According to LDA, W (P6/mmm) has a theoretical E<sub>gap</sub> of 0.00 eV. In the lab, W (Im-3m) shows a band gap of 0 eV (a metal, no gap).
According to GW (G₀W₀@PBE), hexagonal zinc sulfide (pressure: 10 GPa) has a theoretical E<sub>gap</sub> of 3.93 eV. Measurements on ZnS (2H, P63mc) at ambient pressure find a band gap of 3.91 eV (2 K, gap at Gamma).
According to PBEsol, MgZnSn (F-43m) has a theoretical E<sub>gap</sub> of 0.00 eV.
At the LDA level, niobium disilicide (NbSi<sub>2</sub>) (P6<sub>4</sub>22, no. 181) (fixed CrSi<sub>2</sub> cell) shows a theoretical E<sub>gap</sub> of 0.00 eV. Experiment gives unstrained NbSi2 (phase not stated) a band gap of 0 eV (metallic, no gap).
According to rev-vdW-DF2, 2H graphite (carbon) (biaxially strained by +1.2% in the (0001) plane) has a theoretical E<sub>gap</sub> of 0.00 eV. In the lab, unstrained C (graphite, P63/mmc) shows a band gap of 0.0 eV (0 K).
According to LDA, rock-salt SrO (Fm-3m) has a theoretical E<sub>gap</sub> of 3.13 eV. Experiment gives it a band gap of 5.7 eV.
At the PBE0 level, wurtzite indium nitride (biaxially strained by +1.2% in the (0001) plane) (remark: doubtful: the step to a band edge, which was taken from another method's bands, may not hold here) shows a theoretical E<sub>gap</sub> of 1.35 eV. Experimentally, unstrained InN (P63mc) has a band gap of 0.7 eV (300 K, direct).
At the PBE+SOC level, half-Heusler hafnium nickel tin (F-43m, no. 216) shows a theoretical E<sub>gap</sub> of 0.36 eV. Experiment gives it a band gap of 0.49 eV (roughly, above 200 K, from the activation of conduction, on a single crystal).
According to GW (G₀W₀@PBE), antifluorite Na2S (Fm-3m) (-1% biaxial strain in the (001) plane) has a theoretical E<sub>gap</sub> of 4.26 eV.
At the r²SCAN level, B1 magnesium oxide shows a theoretical E<sub>gap</sub> of 5.55 eV. In experiments on MgO (Fm-3m), the band gap is 7.6 eV.
According to PBEsol, wurtzite AlN (P63mc) (at 6 GPa) has a theoretical E<sub>gap</sub> of 4.35 eV. Experiment gives AlN (P63mc) at ambient pressure a band gap of 6.02 eV (298 K, direct).
At the GLLB-SC level, rock-salt sodium bromide (Fm-3m, no. 225) (ε<sub>biax</sub> = +3% in the (111) plane, all other strains zero) shows a theoretical E<sub>gap</sub> of 7.66 eV. In the lab, unstrained NaBr (Fm-3m) shows a band gap of 7.1 eV.
At the GW (G₀W₀@PBEsol) level, wurtzite beryllium oxide shows a theoretical E<sub>gap</sub> of 10.38 eV. Experiment gives BeO (P63mc) a band gap of 10.6 eV.
According to r2SCAN+rVV10, zinc-blende gallium arsenide (biaxially strained by -3% in the (111) plane) has a theoretical E<sub>gap</sub> of 1.13 eV. In the lab, unstrained GaAs (F-43m) shows a band gap of 1.43 eV (bulk).
According to HSE06, α-cesium chloride has a theoretical E<sub>gap</sub> of 6.61 eV. Experiment gives it a band gap of 8.3 eV (CsCl type, mostly low-temperature values).
According to r2SCAN0, NaLi<sub>2</sub>Sb (Fm-3m, no. 225) (pressure: 2.5 GPa) has a theoretical E<sub>gap</sub> of 2.33 eV.
According to r²SCAN, tetragonal lanthanum dicarbide (biaxially strained by -1.2% in the (001) plane) has a theoretical E<sub>gap</sub> of 0.00 eV. Experiment gives unstrained LaC2 (I4/mmm) a band gap of 0 eV (a metal, no gap).
According to r²SCAN, lithium iodide (LiI) (Cmcm, no. 63) (fixed InI cell) has a theoretical E<sub>gap</sub> of 3.62 eV. In the lab, unstrained LiI (rock salt, Fm-3m) shows a band gap of 6.1 eV (mostly low-temperature values).
At the HSE06 level, CdZn<sub>2</sub>S<sub>3</sub> (P3m1, no. 156) shows a theoretical E<sub>gap</sub> of 2.68 eV.
According to HSE06@PBE, magnesium silicon nitride (MgSiN<sub>2</sub>) (R-3m, no. 166) has a theoretical E<sub>gap</sub> of 5.72 eV. As measured, MgSiN2 (Pna21) has a band gap of 5.6 eV (X-ray emission and absorption).
At the MS2 level, ordered Zr<sub>0.5</sub>Ti<sub>0.5</sub>C (P4/mmm, no. 123) shows a theoretical E<sub>gap</sub> of 0.00 eV.
According to r²SCAN, In2Cu (P-3m1) has a theoretical E<sub>gap</sub> of 0.00 eV.
At the PBE0@PBE level, CaC2-type barium peroxide (biaxially strained by +2.4% in the (001) plane) shows a theoretical E<sub>gap</sub> of 4.55 eV.
According to PBEsol, Sr<sub>3</sub>LaBi<sub>2</sub> (Immm, no. 71) has a theoretical E<sub>gap</sub> of 0.00 eV.
At the HSE06@PBE level, BeZnSeTe (R3m) (-1% biaxial strain in the (0001) plane) shows a theoretical E<sub>gap</sub> of 2.37 eV.
According to PBE0, ordered Ga<sub>0.75</sub>Al<sub>0.25</sub>P (P-4m2, no. 115) has a theoretical E<sub>gap</sub> of 2.96 eV.
According to GW (G₀W₀@PBE), 2H-SiC (P63mc) (+1% biaxial strain in the (0001) plane) has a theoretical E<sub>gap</sub> of 3.24 eV. As measured, unstrained SiC (2H, P63mc) has a band gap of 3.3 eV (indirect).
According to LDA, alpha-nickel(II) sulfide (P6<sub>3</sub>/mmc, no. 194) (pressure: 5 GPa) has a theoretical E<sub>gap</sub> of 0.00 eV. In the lab, NiS (hexagonal NiAs-type, low-temperature phase, P63/mmc) at ambient pressure shows a band gap of 0.15 eV (single crystal, optical reflectivity).
According to GLLB-SC, Sr<sub>2</sub>ZnN<sub>2</sub> (I4/mmm, no. 139) has a theoretical E<sub>gap</sub> of 2.35 eV.
At the r²SCAN level, In<sub>2</sub>GaAsSb<sub>2</sub> (I-4m2, no. 119) shows a theoretical E<sub>gap</sub> of 0.00 eV.
According to PBEsol, MgAgAs-type ScAuSn (pressure: 1.5 GPa) has a theoretical E<sub>gap</sub> of 0.15 eV.
At the HSE06@PBE level, InBPSb (R3m, no. 160) (biaxially strained by -1.5% in the (0001) plane) shows a theoretical E<sub>gap</sub> of 0.84 eV.